Simulation summary

Ti2Ag3AuGa2 in P4mm was studied in MACE-MPA-0 (machine-learned potential), where its volume equals 17.1 Å3/atom.
C2Ni5Pd in #5 was studied in DFT-HSE06, where its volume equals 10.2 Å3/atom.
AlAs4Ga10InSb8 in #1 was studied in DFT-r2SCAN, where its volume equals 27.2 Å3/atom.
Pd3PtZn2 in #123 was studied in r²SCAN+SOC, where its volume equals 14.3 Å3/atom.
Ca2GaIr2Si in #99 was studied in GAM, where its volume equals 20.9 Å3/atom.
Within r²SCAN+D3(BJ), Ge2S2SeTe in Pm is found to have a volume of 22.9 Å3/atom.
Within PET-OMAD-S (machine-learned potential), Hf2N4NbZr in #119 is found to have a volume of 11.3 Å3/atom.
Within MS1, A15 SiTa3 is found to have a volume of 16.3 Å3/atom.
BaCaTe4 in P4/nbm was studied in PET-MAD-S 1.6 (machine-learned potential), where its volume equals 35.3 Å3/atom.
La4Sc in #139 was studied in PET-OMat-S (machine-learned potential), where its volume equals 34.4 Å3/atom.
AlCaZn in #44 was studied in SevenNet-l3i5 (machine-learned potential), where its volume equals 22.0 Å3/atom.
Within PET-MAD-S 1.6 (machine-learned potential), Cu2HfSSe2 in #11 is found to have a volume of 20.1 Å3/atom.
CeS2 in #225 was studied in DFT-r2SCAN, where its volume equals 23.5 Å3/atom. Measurements on CeS2 (Pnma) find a volume of 22.42 Å³/atom (diffraction).
Ca6Cl6O2S in #162 was studied in PBEsol+D3, where its volume equals 21.4 Å3/atom.
Hf7Ir6Mo2Ti in #5 was studied in DFT-PBEsol, where its volume equals 16.7 Å3/atom.
Within BLYP, AuNiSn4 in #123 is found to have a volume of 25.5 Å3/atom.
HgS2Se2Te4Zn7 in #1 was studied in Stillinger-Weber (force field), where its volume equals 25.5 Å3/atom.
BaSrCu2Si2 in P-3m1 was studied in DFT-PBEsol, where its volume equals 23.0 Å3/atom.
Within DFT-PBEsol, TaSn in P213 is found to have a volume of 19.5 Å3/atom.
Within DFT-PBEsol, BiInSn in #156 is found to have a volume of 29.5 Å3/atom.
Ge3Mo2Nb4Si in #38 was studied in vdW-DF2, where its volume equals 17.3 Å3/atom.
Within DFT-PBEsol, Bi2PbSnO6 in R3 is found to have a volume of 15.7 Å3/atom.
Within EAM (force field), CoCu4NiPt in #15 is found to have a volume of 11.5 Å3/atom.
Within r²SCAN+D3(BJ), BaS3Sn in #62 is found to have a volume of 24.4 Å3/atom.
TaNbAs2 in Pc was studied in DFT-HSE06, where its volume equals 17.2 Å3/atom.
Cr3Ge2V3 in #155 was studied in PET-OMat-S (machine-learned potential), where its volume equals 12.7 Å3/atom.
Ga2LaO6Y in #155 was studied in SCAN+rVV10, where its volume equals 11.3 Å3/atom.
Mg5In in Amm2 was studied in DFT-PBEsol, where its volume equals 22.5 Å3/atom.
Within DFT-PBEsol, Cd3K3Na3Pb2S12Sn in #5 (remark: doubtful: it relaxed to a cell whose proportions differ from the given one's by over 8%) is found to have a volume of 26.8 Å3/atom.
Within DFT-r2SCAN, Ru3V2Zr in #123 is found to have a volume of 14.8 Å3/atom.
Within DFT-PBEsol, Pb8S8SeSn2Te in #38 is found to have a volume of 26.4 Å3/atom.
Within DFT-r2SCAN, NaRhSe2 in #166 is found to have a volume of 20.4 Å3/atom.